DFT results

EuNpO<sub>4</sub>(OH)·H<sub>2</sub>O (P-1, No. 2); DFT-r2SCAN; atomic volume 12 Å³/atom
MgGeF6 (P312); DFT-r2SCAN; atomic volume 11 Å³/atom
ScAu4Si2 (Cmmm); DFT-r2SCAN; atomic volume 18 Å³/atom
potassium yttrium osmium oxide (KY<sub>2</sub>OsO<sub>6</sub>) (P2<sub>1</sub>/c, No. 14); DFT-r2SCAN; atomic volume 14 Å³/atom
Ba5Sb3O (I4/mcm); r²SCAN+rVV10; atomic volume 37 Å³/atom
intermetallic Pd<sub>4</sub>AuBi (C2/m, No. 12); DFT-r2SCAN; atomic volume 17 Å³/atom
CsClO<sub>3</sub> (cesium chlorate) (R3m, No. 160); DFT-r2SCAN; atomic volume 20 Å³/atom; vs experimental value: volume = 19.67 Å³/atom (298 K, diffraction)
intermetallic Ti<sub>2</sub>Pd (Cmcm, No. 63); DFT-r2SCAN; atomic volume 16 Å³/atom; vs experimental value: Ti2Pd (I4/mmm): volume = 16.00 Å³/atom (diffraction)
cesium rubidium potassium fluoride (Cs<sub>2</sub>Rb<sub>3</sub>KF<sub>6</sub>) (C2/m, No. 12); DFT-r2SCAN; atomic volume 23 Å³/atom
Ca<sub>2</sub>Pd<sub>4</sub>SbAs<sub>3</sub> (P-4m2, No. 115); DFT-r2SCAN; atomic volume 20 Å³/atom
intermetallic MgTiTa (P4/nmm, No. 129); DFT-r2SCAN; atomic volume 19 Å³/atom
Rb5KF7 (Cmcm); DFT-r2SCAN; atomic volume 22 Å³/atom
Ta2Se3 (C2/m); r²SCAN+rVV10; atomic volume 22 Å³/atom
intermetallic LaPt<sub>2</sub>Al<sub>3</sub> (P6/mmm, No. 191); DFT-r2SCAN; atomic volume 19 Å³/atom
RaSr<sub>3</sub>Pd<sub>2</sub>O<sub>4</sub>F<sub>4</sub> (P4mm, No. 99); DFT-r2SCAN; atomic volume 16 Å³/atom
intermetallic Y<sub>4</sub>CoRu (C2/c, No. 15); DFT-r2SCAN; atomic volume 25 Å³/atom
zirconium manganese germanide (Zr<sub>2</sub>Mn<sub>3</sub>Ge) (P6<sub>3</sub>/mmc, No. 194); DFT-r2SCAN; atomic volume 17 Å³/atom
sodium palladium silicide (NaPd<sub>3</sub>Si<sub>2</sub>) (Imm2, No. 44); DFT-r2SCAN; atomic volume 16 Å³/atom
Sb<sub>4</sub>As<sub>3</sub>Se (Pm, No. 6); r²SCAN+rVV10; atomic volume 26 Å³/atom
intermetallic NiPd<sub>2</sub>Pt<sub>2</sub> (R-3m, No. 166); DFT-r2SCAN; atomic volume 14 Å³/atom
SrC4O4·3H2O (P-1); r²SCAN+rVV10; atomic volume 10 Å³/atom
C<sub>12</sub>H<sub>8</sub>I<sub>4</sub>N<sub>2</sub>O<sub>2</sub>Ru (P-1, No. 2); r²SCAN+rVV10; atomic volume 16 Å³/atom
Pd2GeSi (P21/m); DFT-r2SCAN; atomic volume 15 Å³/atom
Na4PdPtH4 (P4/mmm); DFT-r2SCAN; atomic volume 14 Å³/atom